We ran SCAN+rVV10 on monoclinic Al3Ga5As7Sb [Pm, no. 6] (remark: doubtful: it includes the strain energy of another functional's geometry) and found that its formation energy from the elements is -0.37 eV per atom.
When the (11-20) facet of rhombohedral CoOsF6 [R-3, no. 148] (film 13.0 angstroms in thickness) is calculated with DFT-PBEsol, the E_vac − E_F is 6.65 eV.
When a tellurium dopant on a tin site (Te_{Sn}) in LiNbO3-type ZnSnO3 [R3c, no. 161] (1 of 8 replaced) is calculated with DFT-r2SCAN, the substitution energy E_sub is 3.50 eV.
When the (001) surface of TaRh2 [I41/amd] (17.9 Å film) is calculated with EV93, the average DOS within approximately ±0.2 eV of the Fermi level is 0.550 states/eV per atom.
When a (001) surface slab of VMo (film thickness ~12 Å, {100}-oriented with respect to the parent cubic axes, Cr in place of the outermost Mo) is calculated with SOGGA (remark: doubtful), the average DOS within approximately ±0.2 eV of the Fermi level is 0.974 states/eV per atom, the spin polarization near E_F is 19.98 % and the max. atomic spin moment m_s is 2.092 Bohr magnetons.
When orthorhombic MgZr2N3 [Pnma, no. 62] is calculated with PET-MAD-S 1.6 (machine-learned potential), the shear modulus (VRH average) is 157.1 GPa, the Young's modulus (Voigt–Reuss–Hill average) is 379.8 GPa, the Poisson's ratio (Hill) is 0.209, the polycrystalline longitudinal elastic wave velocity v_l is 8.473 km/s, the speed of sound (shear waves, polycrystal) is 5.141 km/s and the Θ_D (elastic) is 747.5 K.
We ran rMS-RPBEl on a manganese dopant on a ruthenium site (Mn_{Ru}) in monoclinic OsRuP4 [P2/m, no. 10] (1 of 8 replaced) (remark: doubtful: it includes the strain energy of another functional's geometry) and found that its substitution energy E_sub is 0.74 eV.
When monoclinic SrSbS2I [P2_1/m, no. 11] is calculated with DFT-HSE06 (remark: doubtful: it includes the strain energy of another functional's geometry), the formation energy from the elements is -1.17 eV per atom.
We ran GW (G₀W₀@r²SCAN) on a tellurium dopant on a sulfur site (Te_{S}) in wurtzite ZnS [P6_3mc, no. 186] (12.5% Te doping) and found that its calculated max. energy gap near E_F is 2.861 eV and its calculated E_LUMO − E_HOMO is 2.861 eV. Experimentally, undoped ZnS (2H, P63mc) has a band gap of 3.91 eV (2 K, gap at Gamma).
We ran r²SCAN+rVV10 on neutral interstitial fluorine (F_{i}) in 2H-AgNiO2 [P6_3/mmc, no. 194] (pure-element reservoirs, 32-atom supercell) (remark: doubtful: it includes the strain energy of another functional's geometry) and found that its E_form is 0.65 eV.
We ran MACE-MPA-0 (machine-learned potential) on a cadmium dopant on an indium site (Cd_{In}) in hexagonal InVSe2 [P-6m2, no. 187] (1 of 9 replaced) and found that its substitution energy E_sub is 0.07 eV.
When orthorhombic Cs2AgAuCl4F2 [Fmmm, no. 69] is calculated with r²SCAN+D3(BJ) (remark: doubtful: it includes the strain energy of another functional's geometry), the enthalpy of mixing ΔH_mix from the I4/mmm end members Cs2AgAuF6 and Cs2AgAuCl6 is 28.99 meV/atom.
When the (100) facet of tetragonal Li2EuGeS4 [I-42m, no. 121] (film 9.7 angstroms in thickness) is calculated with PET-OMat-S (machine-learned potential), the surface energy per unit area is 0.36 J/m^2.
When Ca4La3YIr4Zn4 [C2] is calculated with DFT-HSE06, the average DOS within approximately ±0.4 eV of the Fermi level is 0.526 states/eV per atom and the enthalpy of mixing ΔH_mix from the Amm2 end members CaLaIrZn and CaYIrZn is 1.284 meV/atom.
When the (110) surface of Hf3Zr2CN4 [I4/mmm] (6.8 Å film) is calculated with DFT-HSE06 (remark: doubtful), the E_vac − E_F is 2.25 eV.
When Ga substituting for V in α-Sr2VO4 [I4/mmm] (1 in 5) is calculated with DFT-r2SCAN, the average DOS within approximately ±0.4 eV of the Fermi level is 0.186 states/eV per atom, the spin polarization near E_F is 94.75 %, the net μ_spin per cell is 3 Bohr magnetons and the max. atomic spin moment m_s is 0.643 Bohr magnetons.
We ran DFT-r2SCAN on hexagonal TaGe2 [P6_222, no. 180] and found that its average DOS within approximately ±0.4 eV of the Fermi level is 0.304 states/eV per atom.
When cotunnite HfO2 [Pnma] is calculated with r²SCAN+rVV10, the formation energy from the elements is -3.78 eV per atom. In experiments on HfO2 (phase not stated), the formation enthalpy is -1118 kJ/mol (298 K).
We ran PET-MAD-S 1.6 (machine-learned potential) on a neutral Pt vacancy in RhPtAl2 [Cmmm] (32-atom cell, from the pure elements) and found that its E_form is 1.46 eV.
When the (10-10) facet of hexagonal La3FeGa3Ge2 [P-62m, no. 189] (film 6.2 angstroms in thickness) is calculated with DFT-r2SCAN, the surface energy per unit area is 0.99 J/m^2.
We ran HSEsol on the (110) facet of tetragonal Sc4PdIn3 [P4/mmm, no. 123] (film 7.0 angstroms in thickness) and found that its average DOS within approximately ±0.2 eV of the Fermi level is 0.619 states/eV per atom.
We ran DFT-HSE06 on a neutral oxygen-site vacancy (v_{O}) in trigonal BaVAsO6 [P312, no. 149] (27 atoms per supercell) and found that its calculated E_LUMO − E_HOMO is 2.063 eV, its net μ_spin per cell is 2 Bohr magnetons and its max. atomic spin moment m_s is 0.842 Bohr magnetons.
When a neutral H interstitial in MgCdZnSe3 [P63mc] (36-atom cell) is calculated with DFT-HSE06, the calculated max. energy gap near E_F is 1.589 eV and the calculated E_LUMO − E_HOMO is 0.000 eV.
When the neutral aluminum self-interstitial (Al_{i}) in hexagonal LaPt3Al2 [P6/mmm, no. 191] (pure-element reservoirs, 36-atom supercell) is calculated with DFT-HSE06 (remark: doubtful: it includes the strain energy of another functional's geometry), the E_form is 1.52 eV.
We ran r²SCAN+SOC on the (010) facet of monoclinic PtPd5 [C2/m, no. 12] (film 8.2 angstroms in thickness) and found that its E_vac − E_F is 4.80 eV.
We ran DFT-r2SCAN on the (010) facet of orthorhombic La5RuSn2 [Pbam, no. 55] (film 6.2 angstroms in thickness) and found that its E_vac − E_F is 2.80 eV.
When a neutral selenium-site vacancy (V_{Se}) (site 3 of 4) in monoclinic ordered Sn0.5Ge0.5Se2 [Pc, no. 7] (36 atoms per supercell) is calculated with DFT-HSE06, the calculated max. energy gap near E_F is 2.112 eV and the calculated E_LUMO − E_HOMO is 2.112 eV.
When orthorhombic KSrCaBiO5 [Imm2, no. 44] is calculated with DFT-PBEsol, the ω_max(Γ) of the simulation cell is 630.0 cm⁻¹.
When the (110) facet of orthorhombic Cu2GeSe3 [Cmc2_1, no. 36] (film 11.7 angstroms in thickness) is calculated with HISS, the calculated E_g (direct) is 1.849 eV. As measured, bulk Cu2GeSe3 (Imm2) has a band gap of 0.78 eV (direct).
When monoclinic Bi2O2Se [C2/c, no. 15] is calculated with DFT-PBEsol, the formation energy from the elements is -0.91 eV per atom. Measurements on Bi2O2Se (I4/mmm) find a formation enthalpy of -438 kJ/mol (give or take 0.035, at 298 K, from decomposition pressures).
When rhombohedral Mg3Zn3Se5O [R32, no. 155] is calculated with PBEsol+D3 (remark: doubtful: the cell and its end members may not have kept one structure), the enthalpy of mixing ΔH_mix from the P-6m2 end members MgZnO2 and MgZnSe2 is 128.9 meV/atom.
When a neutral vanadium-on-hafnium antisite defect in rhombohedral Hf2V3Rh [R-3m, no. 166] (24 atoms per supercell) is calculated with DFT-PBEsol, the average DOS within approximately ±0.4 eV of the Fermi level is 0.933 states/eV per atom.